SevenNet-0 (machine-learned potential) predicts that SrMgO2 (P3121) has a lowest optical phonon frequency at Γ (imaginary shown as negative) of 55.36 cm⁻¹.
HSE06 predicts that RbLi2SbBr6 (R-3) (+1.6% biaxial strain in the (0001) plane) has a cell volume per atom of 35.7 Å³ per atom.
GGA-PBEsol gives CsCaSbCl6 (P312) (remark: without LO-TO splitting) a highest Γ-point phonon frequency of 257 cm⁻¹.
PBE0 gives Cd3Se2Te (P3m1) (+3% biaxial strain in the (0001) plane) a cell volume per atom of 32.1 Å³ per atom.
MACE-MPA-0 (machine-learned potential) gives ZrAgAl (P-6m2) (-0.75% uniaxial strain along [0001]) a lowest optical phonon frequency at Γ (imaginary shown as negative) of 93.30 cm⁻¹.
GGA-PBEsol gives SrMgSn (Pnma) (remark: without LO-TO splitting) a highest Γ-point phonon frequency of 230 cm⁻¹.
GGA-PBEsol predicts that La2CoGaSb (P4/mmm) has an electronic density of states near the Fermi level (within about 0.2 eV) of 0.494 states/eV per atom, a Hill shear modulus of 32.94 GPa, a Young's modulus (Voigt–Reuss–Hill average) of 85.28 GPa, a C11 of 92.52 GPa, a C12 of 57.30 GPa and a C13 of 36.52 GPa.
GGA-PBEsol predicts that CoPtNiSi3 (R3m) has a C33 of 226.8 GPa, a C44 of 59.87 GPa, a Poisson's ratio from the Hill-averaged bulk and shear moduli of 0.399, an isotropic aggregate VP of 5.400 km/s, a transverse wave speed cT in a polycrystalline solid of 2.216 km/s and a Debye temperature derived from elastic moduli of 314.4 K.
AM05 predicts that Y2PdN2 (I4/mmm) has an electronic density of states near the Fermi level (within about 0.2 eV) of 0.075 states/eV per atom.
MS1 gives FeNO2F6 (Cmmm) (at 6 GPa) a magnetization M of 0.30 Bohr magnetons per atom.
GGA-PBEsol gives Fr2Tl2I3Br (Pm) (+2% uniaxial strain along [001]) a cell volume per atom of 47.3 Å³ per atom.
mTASK gives SrTiF6 (R-3m) (remark: doubtful) an electron effective mass of 7.56 mₑ.
r2SCAN+D3(BJ) gives In3Bi3S2Se2Te5 (Cm) an average distance from Bi to its 6 nearest neighbors of 2.993 Å and an average distance from In to its 6 nearest neighbors of 2.966 Å.
r2SCAN+rVV10 predicts that Mo5S2Se6Te2 (P3m1) has an E_f of -0.47 eV per atom.
vdW-DF3-opt1 predicts that MgAg2SbS4 (I-42m) (on the lattice of MgCu2SbS4) has a computed VBM–CBM gap of 0.00 eV.
GGA-PBEsol gives zinc-blende AlN (+3% biaxial strain in the (001) plane) (remark: without LO-TO splitting) a highest Γ-point phonon frequency of 636 cm⁻¹. In experiments on AlN (F-43m), the highest zone-centre phonon is 646 cm⁻¹ (film, infrared spectroscopic ellipsometry).
optB88-vdW predicts that Ag2ScGaSSe3 (P1) has a computed VBM–CBM gap of 1.45 eV.
GGA-PBEsol gives Ca2O2Cl3 (C2/m) (-1% uniaxial strain along [100]) a lowest optical phonon frequency at Γ (imaginary shown as negative) of 86.49 cm⁻¹.
r²SCAN gives MnRhCoSi (F-43m) an electronic density of states near the Fermi level (within about 0.2 eV) of 0.234 states/eV per atom, a mean magnitude of the group velocity on the Fermi surface of 6.900 10⁵ m/s, a near-EF spin polarization of 93.32 % and a maximum local spin moment of 3.533 Bohr magnetons.
GGA-PBEsol gives Na3SeO4F (P-43m) a lowest optical phonon frequency at Γ (imaginary shown as negative) of 111.6 cm⁻¹, a mean clamped-ion dielectric constant of 2.421, a n_avg (long-wavelength limit, mean over directions) of 1.556 and a birefringence n∥ − n⊥ relative to the optic axis of 0.000.
GGA-PBEsol predicts that Cu3VSe3Te (R3m) has a lowest optical phonon frequency at Γ (imaginary shown as negative) of 69.23 cm⁻¹.
r2SCAN+SOC gives In4PAsSb2 (Cm) a computed VBM–CBM gap of 0.00 eV.
HSE06 predicts that LuSc2AlO6 (R3) has a computed VBM–CBM gap of 6.32 eV.
AK13 gives InSe (Pnnm) (on the lattice of InS) a computed VBM–CBM gap of 1.44 eV. When unstrained InSe (hexagonal) is measured, the band gap is 1.32 eV (30 K).